Within GW (G0W0@PBE), 2H-LiNbS2 in P63/mmc (at 4 GPa) is found to have a theoretical energy band gap of 1.1 eV. Within GGA-PBE, titania (TiO<sub>2</sub>) in P3<sub>1</sub>21 (+0.75% strain applied along the [0001] axis) is found to have a theoretical energy band gap of 3.4 eV. Measurements on unstrained TiO2 (phase not stated) find a band gap of 3.2 eV (pure). Within HSE06@PBE, zirconium orthosilicate (ZrSiO<sub>4</sub>) in P2 is found to have a theoretical energy band gap of 6.6 eV. Experiment gives ZrSiO4 (amorphous) a band gap of 6.0 eV. Within PBE0@PBE, cubic rubidium hexabromostannate is found to have a theoretical energy band gap of 3.0 eV. Within GGA-PBEsol, gallium(III) arsenide (GaAs) (constrained to the GaP lattice) is found to have a theoretical energy band gap of 1.1 eV. Experimentally, unstrained GaAs (F-43m) has a band gap of 1.42 eV (300 K, bulk). Within GGA-PBEsol, TiSiO4 in Cmmm (-1.5% biaxial strain in the (010) plane) is found to have a theoretical energy band gap of 1.0 eV. Within GGA-PBE, Pb<sub>2</sub>MnLa in I4/mmm (remark: not the ground state) is found to have a theoretical energy band gap of 0.0 eV. W2SSe3 in P3m1 was studied in HSE06 hybrid DFT, where its theoretical energy band gap equals 1.3 eV. Al<sub>2</sub>In<sub>3</sub>As<sub>5</sub> in R3m (biaxially strained by +2% in the (0001) plane) was studied in HSE06 hybrid DFT, where its theoretical energy band gap equals 0.9 eV. SnSSe in Cc (+1.6% uniaxial strain along [010]) was studied in PBE0, where its theoretical energy band gap equals 3.2 eV. In the lab, SnSSe (alloy, P-3m1) shows a band gap of 1.59 eV (nanostructure, diffuse reflectance). Within mBJ, WSnLi<sub>2</sub>O<sub>6</sub> in R3 is found to have a theoretical energy band gap of 3.8 eV. SnSi5C6 in P3m1 (-3% uniaxial strain along [0001]) was studied in GFN1-xTB (tight binding), where its theoretical energy band gap equals 2.1 eV. Within HSE03, a sheet of SnSb2Te4 is found to have a theoretical energy band gap of 0.9 eV. Within GGA-PBE, Chevrel-phase TlMo<sub>6</sub>Se<sub>8</sub> is found to have a theoretical energy band gap of 0.0 eV. As measured, it has a band gap of 0 eV (Chevrel, PbMo6S8 type, a metal, no gap). kyanite (Al<sub>2</sub>SiO<sub>5</sub>) (pressure: 3 GPa) was studied in HSEsol, where its theoretical energy band gap equals 7.8 eV. As measured, Al2SiO5 (kyanite, P-1) at ambient pressure has a band gap of 9.4 eV (300 K, normal-incidence specular reflectance). Co<sub>4</sub>Nb<sub>2</sub>TaTi in Amm2 (under uniaxial strain of +1.6% in the [001] direction, other dimensions fixed) was studied in GGA-PBE, where its theoretical energy band gap equals 0.0 eV. Cd3Hg2Te5 in R3m (-2% biaxial strain in the (100) plane) was studied in GGA-PBE, where its theoretical energy band gap equals 0.0 eV. Within r2SCAN meta-GGA, MgSn<sub>2</sub>O<sub>3</sub> in Cmm2 is found to have a theoretical energy band gap of 1.0 eV. Within HSE06@PBE, rutile stannic oxide in P4<sub>2</sub>/mnm (+1% strain applied along the [001] axis) is found to have a theoretical energy band gap of 2.7 eV. When unstrained SnO2 (rutile, P42/mnm) is measured, the band gap is 3.8 eV (powder, UV-vis-NIR diffuse reflectance). Within r2SCAN meta-GGA, Sn4GeS3Te2 in R3m (+1% biaxial strain in the (0001) plane) (remark: doubtful: the gap is so narrow that the bands may be crossed or inverted) is found to have a theoretical energy band gap of 0.1 eV. Hg2Cd2S3Se in P3m1 (-1.5% biaxial strain in the (11-20) plane) was studied in PBEsol+D3(BJ), where its theoretical energy band gap equals 0.0 eV. Pt<sub>3</sub>S<sub>4</sub>Se<sub>2</sub> in P-3m1 (biaxially strained by -1.5% in the (0001) plane) was studied in rVV10, where its theoretical energy band gap equals 0.2 eV. Within HSE06 hybrid DFT, chalcopyrite copper aluminium diselenide in I-42d (biaxially strained by +3% in the (001) plane) is found to have a theoretical energy band gap of 2.1 eV. Measurements on unstrained CuAlSe2 (chalcopyrite, I-42d) find a band gap of 2.67 eV. MgZn2O3 in P3m1 (P3m1 order with 17% unlike pairs) was studied in HSE06 hybrid DFT, where its theoretical energy band gap equals 2.9 eV. In experiments on MgZn2O3 (alloy, P63mc), the band gap is 3.99 eV (film, optical transmission). Ga3AlO6 in Cm (-1.5% biaxial strain in the (010) plane) was studied in HSE06@PBE, where its theoretical energy band gap equals 4.7 eV. In experiments on Al0.5Ga1.5O3 (alloy, monoclinic beta, C2/m), the band gap is 5.15 eV (film, XPS energy loss onset). R8 silicon in R-3 (under biaxial strain of +2% in the (0001) plane, other dimensions fixed) was studied in SCC-DFTB (tight binding), where its theoretical energy band gap equals 0.6 eV. As measured, unstrained Si (diamond-type) has a band gap of 1.1 eV (indirect). ZnSbPO in P4/nmm (at 3 GPa) was studied in GGA-PBEsol, where its theoretical energy band gap equals 0.0 eV. PZT 50/50 (Pb<sub>2</sub>ZrTiO<sub>6</sub>) in Fm-3m was studied in GGA-PBE, where its theoretical energy band gap equals 2.4 eV. In<sub>2</sub>AlY<sub>3</sub>N<sub>6</sub> in P31m was studied in TPSS, where its theoretical energy band gap equals 0.7 eV. Within GGA-PBEsol, MnCoSn2 in Fm-3m (-1.6% biaxial strain in the (111) plane) (remark: not the ground state) is found to have a theoretical energy band gap of 0.0 eV. Within GGA-PBEsol, Sn<sub>2</sub>Ge<sub>5</sub>Pb in R3m is found to have a theoretical energy band gap of 0.0 eV. Within HSE06@PBE, rutile hafnia in P4<sub>2</sub>/mnm is found to have a theoretical energy band gap of 5.7 eV. Experimentally, HfO2 (amorphous) has a band gap of 5.7 eV (electron energy loss spectroscopy).